[PBEsol+U] SnCd2O4 in Pbam, tin-site vanadium, 1 in every 4 substituted: calculated maximum bandgap in the neighbourhood of the Fermi energy = 0.582 eV, calculated gap between the highest occupied and lowest unoccupied levels = 0.582 eV
[HSE06 hybrid DFT] Al5GaAs6 in C222: calculated maximum bandgap in the neighbourhood of the Fermi energy = 2.108 eV, calculated gap between the highest occupied and lowest unoccupied levels = 2.108 eV
[HSE06 hybrid DFT] Na2S2O7 in P-1, neutral O vacancy (site 7 of 7), 44-atom cell: calculated maximum bandgap in the neighbourhood of the Fermi energy = 6.336 eV, calculated gap between the highest occupied and lowest unoccupied levels = 6.336 eV
[HLE16] SrS2O6, sheet: calculated maximum bandgap in the neighbourhood of the Fermi energy = 6.084 eV, calculated gap between the highest occupied and lowest unoccupied levels = 6.084 eV
[r2SCAN meta-GGA] Mg2YBiO6 in R3: calculated maximum bandgap in the neighbourhood of the Fermi energy = 3.567 eV, calculated gap between the highest occupied and lowest unoccupied levels = 2.364 eV
[PBE0] BaCoTaO5 in C2/c, neutral H interstitial, 32-atom cell: calculated maximum bandgap in the neighbourhood of the Fermi energy = 3.054 eV, calculated gap between the highest occupied and lowest unoccupied levels = 3.054 eV, total magnetic moment per cell = 15 μB, maximum local spin moment = 3.001 μB
[DFT (PBEsol)] K2B2Se7 in P-1, neutral Se interstitial, 44-atom cell: calculated maximum bandgap in the neighbourhood of the Fermi energy = 1.433 eV, calculated gap between the highest occupied and lowest unoccupied levels = 1.433 eV
[r2SCAN meta-GGA] ZnSiO3 in Pnma, In_Si, x_In = 12.5%: calculated maximum bandgap in the neighbourhood of the Fermi energy = 4.175 eV, calculated gap between the highest occupied and lowest unoccupied levels = 0.000 eV
[DFT (PBEsol)] HfTiS4, Ta substituting for Hf in a sheet, 1 in 6: calculated maximum bandgap in the neighbourhood of the Fermi energy = 0.232 eV, calculated gap between the highest occupied and lowest unoccupied levels = 0.000 eV
[HISS] Ca2Al2O5 in Ima2, Pd substituting for Ca, 6.25% Pd: calculated maximum bandgap in the neighbourhood of the Fermi energy = 3.887 eV, calculated gap between the highest occupied and lowest unoccupied levels = 3.887 eV, total magnetic moment per cell = 2 μB, maximum local spin moment = 1.458 μB
[HSE06 hybrid DFT] ordered Ga0.75Al0.25P0.5Sb0.5 in Cmm2: calculated maximum bandgap in the neighbourhood of the Fermi energy = 0.957 eV, calculated gap between the highest occupied and lowest unoccupied levels = 0.957 eV
[HSE06 hybrid DFT] K2TiS3 in C2/c, neutral S vacancy (3-fold site), 24-atom cell: calculated maximum bandgap in the neighbourhood of the Fermi energy = 2.059 eV, calculated gap between the highest occupied and lowest unoccupied levels = 0.742 eV
[r2SCAN meta-GGA] In3GaTeS3 in Pm, Sn substituting for In (next to 1 In and 3 S), 16.7% Sn (remark: doubtful): calculated maximum bandgap in the neighbourhood of the Fermi energy = 0.565 eV
[SCAN0] AlSb: calculated maximum bandgap in the neighbourhood of the Fermi energy = 2.525 eV, calculated gap between the highest occupied and lowest unoccupied levels = 2.525 eV [measured: band gap = 1.6 eV (zincblende, 0 K)]
[PBE0] epsilon-FeSi in P213: calculated maximum bandgap in the neighbourhood of the Fermi energy = 2.246 eV, calculated gap between the highest occupied and lowest unoccupied levels = 2.246 eV [measured: band gap = 0.04 eV (approximate value, correlation-induced gap)]
[HSE06 hybrid DFT] BaMg2As2O8 in R-3, neutral Xe interstitial, 52-atom cell: calculated maximum bandgap in the neighbourhood of the Fermi energy = 4.716 eV, calculated gap between the highest occupied and lowest unoccupied levels = 4.716 eV
[DD-RSH-CAM] TaLu3O7 in C222_1: calculated maximum bandgap in the neighbourhood of the Fermi energy = 6.556 eV, calculated gap between the highest occupied and lowest unoccupied levels = 6.556 eV
[DD-RSH-CAM] cubic perovskite CdRbF3: calculated maximum bandgap in the neighbourhood of the Fermi energy = 8.750 eV, calculated gap between the highest occupied and lowest unoccupied levels = 8.750 eV
[HSE06 hybrid DFT] Be2CsI5 in C2, Te_I (site 1 of 3), 1 in every 20 substituted: calculated maximum bandgap in the neighbourhood of the Fermi energy = 3.301 eV, calculated gap between the highest occupied and lowest unoccupied levels = 1.390 eV, total magnetic moment per cell = 1 μB, maximum local spin moment = 0.374 μB
[HSE06 hybrid DFT] Au3La3Sb4 in I-43d, P_Sb, 1 in every 16 substituted: calculated maximum bandgap in the neighbourhood of the Fermi energy = 0.938 eV, calculated gap between the highest occupied and lowest unoccupied levels = 0.938 eV [measured: undoped Au3La3Sb4 (I-43d): band gap = 0.15 eV (polycrystal, optical reflectivity)]
[HSE06 hybrid DFT] VSc2O5 in I-4, Al_V (4-fold site), 1 in every 5 substituted (remark: doubtful): calculated maximum bandgap in the neighbourhood of the Fermi energy = 2.036 eV
[RS-DDH] cubic Y2O3 in Ia-3: calculated maximum bandgap in the neighbourhood of the Fermi energy = 6.539 eV, calculated gap between the highest occupied and lowest unoccupied levels = 6.539 eV [measured: band gap = 5.6 eV (approximate value)]
[DFT (PBEsol)] CaHSBr in P6_3mc: calculated maximum bandgap in the neighbourhood of the Fermi energy = 4.030 eV, calculated gap between the highest occupied and lowest unoccupied levels = 4.030 eV
[r2SCAN meta-GGA] ordered Sc0.125In0.375Ga0.5N in Pm, Zn_In (site 2 of 3), 1 in every 6 substituted: calculated maximum bandgap in the neighbourhood of the Fermi energy = 1.116 eV, calculated gap between the highest occupied and lowest unoccupied levels = 0.000 eV
[r2SCAN meta-GGA] wurtzite MgTe, Co_Mg, 1 in every 24 substituted: calculated maximum bandgap in the neighbourhood of the Fermi energy = 1.796 eV, calculated gap between the highest occupied and lowest unoccupied levels = 1.796 eV [measured: undoped MgTe (β, wurtzite, P63mc): band gap = 3.49 eV (direct)]
[r2SCAN meta-GGA] MgAg2GeS4 in I-4, Sn substituting for Ge, 1 in 5: calculated maximum bandgap in the neighbourhood of the Fermi energy = 1.624 eV, calculated gap between the highest occupied and lowest unoccupied levels = 1.624 eV
[HSE06 hybrid DFT] Fr2AsOF5 in I4mm, neutral Fr vacancy, 36-atom cell: calculated maximum bandgap in the neighbourhood of the Fermi energy = 4.557 eV, calculated gap between the highest occupied and lowest unoccupied levels = 0.092 eV, total magnetic moment per cell = 1 μB, maximum local spin moment = 0.381 μB
[BEEF-vdW] Ba3Hf2ZrO9 in P-3m1: calculated maximum bandgap in the neighbourhood of the Fermi energy = 3.570 eV, calculated gap between the highest occupied and lowest unoccupied levels = 3.570 eV
[HSE06 hybrid DFT] VLuO4 in Cmcm, Ta_V, 1 in every 6 substituted: calculated maximum bandgap in the neighbourhood of the Fermi energy = 4.955 eV, calculated gap between the highest occupied and lowest unoccupied levels = 4.955 eV [measured: undoped VLuO4 (I41/amd): band gap = 3.76 eV (optical absorption)]
[AM05] SnK2Se3 in P-1: calculated maximum bandgap in the neighbourhood of the Fermi energy = 1.797 eV, calculated gap between the highest occupied and lowest unoccupied levels = 1.797 eV
[HSE06 hybrid DFT] chalcopyrite CuBSe2 in I-42d, P substituting for Cu, 1 in 8 (remark: doubtful): calculated maximum bandgap in the neighbourhood of the Fermi energy = 1.633 eV
[optB88-vdW] α-MoTe2, Sc_Mo, 1 in every 8 substituted (remark: doubtful: the moment doesn't fit the electron count, so bands are partly filled on this k-mesh): calculated maximum bandgap in the neighbourhood of the Fermi energy = 0.288 eV, calculated gap between the highest occupied and lowest unoccupied levels = 0.000 eV [measured: undoped MoTe2 (2H hexagonal, P63/mmc): band gap = 0.83 eV]